First-principles data

Compound; Space group; Case; Functional; Remark; Result; lab value
ordered W0.75Mo0.25Se2; Pmm2, no. 25; +1.5% isotropic strain within the (010) plane; PBE+D3(BJ); -; volume 20.3 Å³/atom; -
ordered SnSe1.25S0.75; Cm, no. 8; +2% biaxial (010) strain at constant perpendicular cell length; PET-MAD-S 1.6 (machine-learned potential); -; "energy relative to the unstrained cell 5.857 meV/atom; mean in-plane stress, positive in tension 1.770 GPa"; -
FeCr2S4; Fd-3m; at 5 GPa; GGA-PBE; -; magnetic moment 0.29 μB/atom; FeCr2S4 (spinel, Fd-3m) at ambient pressure: saturation moment per atom 0.227 μB
CO2; P6_222, no. 180; -; MACE-MPA-0 (machine-learned potential); -; lowest optical phonon at the zone centre (negative if imaginary) -243.3 cm⁻¹; -
Ti2SnBaO6; Pmm2, no. 25; -; GGA-PBEsol; -; "lowest optical phonon at the zone centre (negative if imaginary) 80.21 cm⁻¹; mean electronic relative permittivity 6.293; long-wavelength refractive index (mean over directions) 2.509"; -
Bi2SeTe2; -; isolated sheet; HSE; doubtful; electron affinity 4.86 eV; -
Ni5Pd3; P2/m, no. 10; shear strain of +0.75% between the [100] and [010] directions; GGA-PBEsol; -; calculated band gap 0.00 eV; -
body-centered cubic Na; -; -; GGA-PBEsol; -; "density of states within about 0.2 eV of the Fermi level 0.458 states/eV per atom; mean Fermi velocity 10.71 10⁵ m/s; shear modulus (Hill average) 2.81 GPa; Young's modulus (Hill average) 7.54 GPa; elastic constant C11 8.86 GPa; elastic constant C12 7.41 GPa"; shear modulus 2.53 GPa (bcc, 298 K), Young's modulus 6.8 GPa (bcc), C11 7.38 GPa (single crystal, 299 K, adiabatic), C12 6.25 GPa (single crystal, 298 K)
Hf3Nb3Si2; R32; -; GGA-PBE; -; density of states within about 0.2 eV of the Fermi level 1.204 states/eV per atom; -
ordered In0.5AlGa0.5Se3; -; isolated sheet; HSE; -; calculated band gap 1.18 eV; -
ordered Ga0.5Al0.5As; P3m1, no. 156; -; PET-MAD-S 1.6 (machine-learned potential); -; volume 22.9 Å³/atom; -
beta-InSe; -; -; PBE+D3(BJ); -; calculated band gap 0.36 eV; band gap 1.27 eV (300 K, optical absorption)
1T-PtSe2; -; -; r2SCAN+rVV10; doubtful: it includes the strain energy of another functional's geometry; formation energy -0.43 eV/atom; -
Sn2Pd3Sb2; Cm, no. 8; lattice parameters set to Ni3Sn2Sb2 values; GGA-PBEsol; -; density of states within about 0.2 eV of the Fermi level 0.307 states/eV per atom; -
Ti3TaSi4; Pmmm, no. 47; +1.5% axial strain in the [100] direction; GGA-PBEsol; -; "lattice constant a 3.607 Å; lattice constant b 4.301 Å; lattice constant c 7.502 Å; density 6.232 g/cm³; mean distance to the nearest neighbour 2.594 Å; shortest distance from Si to its first shell of neighbours 2.576 Å"; -
Al2YTiO6; P-3m1, no. 164; shear strain of +6.75% between the [1-100] and [0001] directions; DFT-LDA; -; "spin polarisation near the Fermi level 99.79 %; largest spin moment on one atom 0.701 μB"; -
rutile GeO2; P4_2/mnm, no. 136; initially in the rutile phase; GGA-PBE; doubtful; "mean electronic relative permittivity 4.563; long-wavelength refractive index (mean over directions) 2.136"; electronic permittivity 4.4 (along c), refractive index 2.05 (tetragonal, rutile)
ordered W0.5Mo0.5Se2; P-6m2, no. 187; +2.4% biaxial (0001) strain at constant perpendicular cell length; GLLB-SC; -; electron effective mass 0.71 m_e; -
B2 AlNi; -; -; SCAN; -; "density of states within about 0.2 eV of the Fermi level 0.389 states/eV per atom; mean Fermi velocity 7.728 10⁵ m/s"; -
AlTiBi2O6; Amm2, no. 38; -1% axial strain in the [010] direction; GGA-PBEsol; -; "longest distance from O to its first shell of neighbours 2.265 Å; mean transverse strain 0.276 %"; -
Cd3Se2Te; Cmc2_1, no. 36; -2.4% axial strain in the [100] direction; HSE06@PBE; -; calculated band gap 1.38 eV; -
Al7Ni5Co2; P2/m, no. 10; +2.4% isotropic strain within the (010) plane; MEAM (force field); -; "energy relative to the unstrained cell 8.843 meV/atom; mean in-plane stress, positive in tension 4.395 GPa"; -
TiCaO2Se; Amm2, no. 38; -; GGA-PBE; -; "lattice constant a 5.140 Å; lattice constant b 5.671 Å; lattice constant c 5.710 Å; density 3.969 g/cm³; mean distance to the nearest neighbour 2.162 Å"; -
ZnMnO2; Pmc2_1, no. 26; -; optB88-vdW; -; volume 12.9 Å³/atom; -
Zn3CaO4; Cm, no. 8; -; GGA-PBEsol; -; mean distance from the Ca site to its 4 nearest neighbours 2.167 Å; -
FeNiSi2O6; R-3; +1% biaxial strain in the (0001) plane; GGA-PBE; -; magnetic moment 0.60 μB/atom; -
Pb4S3Se; Imm2; -; GGA-PBE; doubtful; electron effective mass 0.15 m_e; -
AlB6N7; Fmm2, no. 42; at 4 GPa; GFN1-xTB (tight binding); -; volume 8.7 Å³/atom; -
Mo2Nb; P-3m1, no. 164; +3.6% isotropic strain within the (0001) plane; PET-OMAD-S (machine-learned potential); without LO-TO splitting; highest zone-center phonon 209 cm-1; -
AgSbS2; Pmmm, no. 47; +2.4% isotropic strain within the (001) plane; GGA-PBEsol; -; "lattice constant a 3.592 Å; lattice constant b 3.845 Å; lattice constant c 7.080 Å; density 4.989 g/cm³; mean distance to the nearest neighbour 2.501 Å; shortest distance from Sb to its first shell of neighbours 2.701 Å"; unstrained AgSbS2 (miargyrite, C2/c): density 5.26 g/cm³
K2Sb2Co2O7; C2/m, no. 12; -; PBE+U; -; "lattice constant a 10.05 Å; lattice constant b 5.934 Å; lattice constant c 8.338 Å; β of the conventional cell 93.70 °"; -
Ge2SbGaTe5; P3m1; P3m1 order with 20% unlike pairs; rev-vdW-DF2; -; volume 28.4 Å³/atom; -